Simulation summary

[PBEsol] Al₂In₃AsSb₄ (space group R3m, #160), at 2 GPa (remark: without LO-TO splitting): top zone-centre optical mode = 357 cm^-1
[PET-OMat-S (machine-learned potential)] Nb2W2MoC5 (space group P3m1): Voigt–Reuss–Hill shear modulus = 183.3 GPa, aggregate Young's modulus Y (VRH) = 462.2 GPa, elastic stiffness constant C11 = 560.9 GPa, elastic stiffness constant C12 = 191.7 GPa, elastic stiffness constant C13 = 163.3 GPa, elastic stiffness constant C33 = 753.8 GPa
[Vashishta (force field)] zinc-blende InP (space group F-43m), +1% biaxial strain in the (110) plane (remark: without LO-TO splitting): top zone-centre optical mode = 313 cm^-1 [expt.: InP (F-43m): highest zone-centre phonon = 304 cm⁻¹ (at room temperature, by Raman scattering, on a single crystal)]
[r2SCAN] SnRhMnTi (space group F4̄3m, #216), on the lattice of TiMnCoSn (remark: without LO-TO splitting): top zone-centre optical mode = 286 cm^-1
[LDA] wurtzite CdSe (space group P63mc): calculated band gap = 0.4 eV [expt.: band gap = 1.74 eV (α, 298 K)]
[M06-SX] CrMo₃ (space group Pm3̄n, #223): average DOS within approximately ±0.2 eV of the Fermi level = 0.194 states/eV per atom
[EV93] TaLiNa₂S₄ (space group P4̄2m, #111): mean electronic dielectric constant ε_∞ = 2.417, long-wavelength index of refraction (isotropic average) = 1.555, optical birefringence (extraordinary minus ordinary) = 0.071
[OFR2] IrRuY (space group Imma, #74), +1.5% biaxial strain in the (001) plane: average DOS within approximately ±0.2 eV of the Fermi level = 0.970 states/eV per atom
[r2SCAN] SnCd₃Te₄ (space group I4̄2m, #121), on the lattice of Zn3SnTe4: calculated lowest direct band-gap energy E_dir = 1.363 eV
[HSE06] Cu₂NbTi (space group P4/mmm, #123) (remark: doubtful: it includes the strain energy of another functional's geometry): E_form = 0.1 eV per atom
[LC-ωPBE] ZnGaInO₄ (space group R3m, #160), -3% uniaxial strain along [11-20]: calculated band gap = 8.4 eV [expt.: unstrained ZnGaInO4 (R-3m): band gap = 3.27 eV (powder, optical gap)]
[r2SCAN] Cd₂OTe (space group I4̄2d, #122), +1.5% biaxial strain in the (001) plane: average volume per atom = 24 Å3/atom
[r2SCAN] AlScY₂O₆ (space group R3̄, #148) (remark: doubtful: two programs disagree under PBEsol): calculated band gap = 5.0 eV
[HSE06] In₂Al₅P₃Bi₄ (space group R3m, #160), on the lattice of In2Al5P3Sb4: calculated band gap = 0.0 eV
[HSE06] AlIn₂Lu (space group P4/mmm, #123): average DOS within approximately ±0.2 eV of the Fermi level = 0.482 states/eV per atom, Voigt–Reuss–Hill shear modulus = 35.34 GPa, aggregate Young's modulus Y (VRH) = 89.55 GPa, elastic stiffness constant C11 = 116.5 GPa, elastic stiffness constant C12 = 37.68 GPa, elastic stiffness constant C13 = 40.29 GPa
[r2SCAN] Ga₂In₂N₃As (space group Pmm2, #25), +3.6% biaxial strain in the (010) plane, other dimensions held: calculated band gap = 0.0 eV
[PBEsol] SrTi2C2 (space group I4/mmm) (remark: without LO-TO splitting): top zone-centre optical mode = 566 cm^-1
[PET-OMAD-S (machine-learned potential)] Cu2HgIn2Se3S2 (space group Cm): aggregate shear-wave velocity V_S = 1.811 km s⁻¹, Debye characteristic temperature from elastic data = 211.8 K
[rSCAN] HfZrN₂ (space group Pmmn, #59), on the lattice of ZrTiN2: average DOS within approximately ±0.2 eV of the Fermi level = 0.275 states/eV per atom
[LDA] Ga4BNP4 (space group Cm): m_h* (harmonic average over directions) = 0.214 m0
[MACE-MPA-0 (machine-learned potential)] Ti3Os (space group Immm): B_0 = 169 GPa
[HSE06] InY₂RbS₄ (space group P6̄m2, #187), +2% biaxial strain in the (11-20) plane, other dimensions held: calculated band gap = 2.4 eV
[r²SCAN0] B₄PBiSb₂ (space group R3m, #160): calculated lowest direct band-gap energy E_dir = 1.764 eV
[rSCAN] IrTa (space group Pnma, #62) (remark: doubtful: it relaxed to a cell whose proportions differ from the given one's by over 8%): average DOS within approximately ±0.2 eV of the Fermi level = 0.434 states/eV per atom, total energy with respect to the P4/mmm structure = -0.10 meV atom⁻¹
[PBEsol] NaCsTe (space group P6̄m2, #187): elastic stiffness constant C13 = 5.32 GPa, elastic stiffness constant C33 = 20.04 GPa, elastic stiffness constant C44 = 5.90 GPa, Poisson's ratio (Hill) = 0.275, longitudinal acoustic velocity (polycrystalline average) = 2.570 km s⁻¹, aggregate shear-wave velocity V_S = 1.431 km s⁻¹
[HSE06] KAgH2F4 (space group I422): calculated band gap = 4.9 eV
[PBEsol] MnP-type PtGe, -0.75% biaxial strain in the (100) plane: calculated band gap = 0.0 eV [expt.: unstrained PtGe (B31, Pnma): band gap = 0 eV (a metal, no gap)]
[r2SCAN] CoNiGeSi3 (space group R3m), +1.6% uniaxial strain along [0001]: average strain perpendicular to the loading direction = -0.352 %
[PBEsol] Ga₃P₂As (space group P4̄m2, #115): calculated lowest direct band-gap energy E_dir = 1.256 eV
[HSE06] Sc₄N₃ (space group Pm3̄m, #221): calculated band gap = 0.0 eV
[HSE06] VScB₄ (space group P6/mmm, #191) (remark: doubtful: it includes the strain energy of another functional's geometry): E_form = -0.9 eV per atom
[r2SCAN] MgMn4Sn (space group F-43m): average volume per atom = 13 Å3/atom